Calculated properties

With r2SCAN+rVV10, we obtain for PrCuS2 (P21/c) a V/N of 20.0 A^3/atom. In the lab, it shows a volume of 20.10 Å³/atom (diffraction).
Calculations on tetragonal MgZnHfO4 (#91) with DFT-r2SCAN yield a crystal density of 6.79 g/cm^3, an energy relative to competing phases of 41 meV per atom and an E_coh of 5.89 eV atom⁻¹.
With DFT-r2SCAN, we obtain for orthorhombic Sc4TaN5 (#71) a V/N of 11.1 A^3/atom.
Calculations on monoclinic CaCdTe2O8 (#13) with DFT-r2SCAN yield a net magnetization of 0.00 μB per atom.
Calculations on cubic RuZn2H6 (#225) with DFT-r2SCAN yield a net magnetization of 0.00 μB per atom.
With DFT-r2SCAN, we obtain for hexagonal CsK3(10-10) surface (#194) (remark: perhaps lowered by a distortion) a surface energy per unit area of 0.10 J/m2.
With r2SCAN+U, we obtain for orthorhombic NiAlCrO4 (#74) an energy relative to competing phases of 32 meV per atom.
Calculations on Sr-åkermanite (strontium magnesium disilicate) with DFT-r2SCAN yield a crystal density of 3.69 g/cm^3, an energy relative to competing phases of -18 meV per atom and an E_coh of 6.11 eV atom⁻¹.